MACE-MPA-0 (machine-learned potential) predicts that Ca₃Sr (Pm3̄m) has a ΔH_f of 0.01 eV atom⁻¹. PBEsol gives Al2B3N5 (R3m) a unit-cell parameter a of 2.783 Å, a c-axis length of 34.30 Å, a density of 3.386 g/cm3, a mean NN distance of 1.622 Å, a shortest B–neighbor distance in the first coordination shell of 1.520 Å and a longest B bond length in the first coordination shell of 1.692 Å. MACE-MPA-0 (machine-learned potential) gives Mn₂ZnTe₃ (P3̄m1) (ε = -1.5% along [0001], all other strain components zero) an energy relative to the unstrained structure of 1.314 meV per atom and a σ_uniaxial (tensile > 0) of -1.166 GPa. optB88-vdW predicts that PtPdCo₂Si₄ (Pm) (ε = -3% along [010], all other strain components zero) (remark: doubtful: it includes the strain energy of another functional's geometry) has an energy relative to the unstrained structure of 15.03 meV per atom. GW (G0W0@LDA) predicts that cubic perovskite CaHfO₃ (under an applied pressure of 6 GPa) has a calculated VBM–CBM gap of 5.48 eV. HSE06@PBE gives Sn₃GeSi₂N₈ (Pm) ((100) biaxial strain, ε_∥ = +2%, ε_⊥ = 0) a calculated VBM–CBM gap of 2.04 eV. WC predicts that Cu (remark: doubtful: it includes the strain energy of another functional's geometry) has a total-energy difference E − E_I4/mmm of -40.29 meV per atom. r2SCAN gives NaCl-type CsF (under biaxial strain of +3% in the (001) plane) an atomic volume of 28.4 Å3/atom. In the lab, unstrained CsF (Fm-3m) shows a volume of 27.11 Å³/atom (diffraction). optB86b-vdW gives Mn₃Al (I4/mmm) ((001) biaxial strain, ε_∥ = +2%, ε_⊥ = 0) a density of states within about 0.2 eV of the Fermi energy of 0.977 states/eV per atom, an average Fermi velocity of 2.487 10⁵ m/s, a spin polarisation of the electronic states near the Fermi level of -50.97 %, a max. atomic spin moment m_s of 2.661 μ_B, an energy relative to the unstrained structure of 9.190 meV per atom and an average in-plane stress (tensile positive) of 5.821 GPa. MACE-MPA-0 (machine-learned potential) gives L10 FePt (P4/mmm) an elastic stiffness constant C44 of 103.6 GPa. r2SCAN predicts that In₄O₄TeSe (Cmmm) has an atomic volume of 17.0 Å3/atom. PBEsol gives MoSiC2 (P-4m2) an atomic volume of 11.8 Å3/atom. LDA gives SnSiGe2 (P-4m2) (remark: doubtful: it includes the strain energy of another functional's geometry) a ΔH_f of 0.07 eV atom⁻¹. WC gives half-Heusler LiZnP (+0.75% [110] uniaxial strain) (remark: doubtful) a m_e* of 0.32 m0. PBEsol gives In₄Al₂P₃Sb₃ (Cm) (remark: doubtful: the gap is so narrow that the bands may be crossed or inverted) a calculated E_g^dir of 0.132 eV. LAK predicts that W₂MnFe (P4/mmm) (remark: doubtful) has an average Fermi velocity of 3.907 10⁵ m/s. SevenNet-0 (machine-learned potential) predicts that MnFeNi (Cm) has an atomic volume of 10.6 Å3/atom. PBE gives Pb₂ZrTiO₆ (P4mm) a unit-cell parameter a of 3.989 Å, a density of 7.514 g/cm3 and a mean NN distance of 2.062 Å. PBE gives Ga₃AlO₆ (R3) a m_e* of 0.26 m0. PBE gives InAlO3 (R3m) (-1.5% biaxial strain in the (10-10) plane) (remark: without LO-TO splitting) a top zone-centre optical mode of 653 cm-1. PET-MAD-S 1.6+D3(BJ) (machine-learned potential) predicts that 1T-HfSe2 (P-3m1) (-1.6% uniaxial strain along [11-20]) has an atomic volume of 24.8 Å3/atom. HSE06 gives CuInC₂O₆ (R3̄) (under an applied pressure of 4.5 GPa) a calculated VBM–CBM gap of 2.11 eV. MACE-MPA-0 (machine-learned potential) predicts that Zr₃GeO₈ (P2/m) (using the Sn₃GeO₈ cell parameters) has a bulk modulus of 234 GPa. PBEsol gives SnSi₂Ge₃ (I4̄m2) (remark: doubtful: the gap is so narrow that the bands may be crossed or inverted) a calculated VBM–CBM gap of 0.08 eV.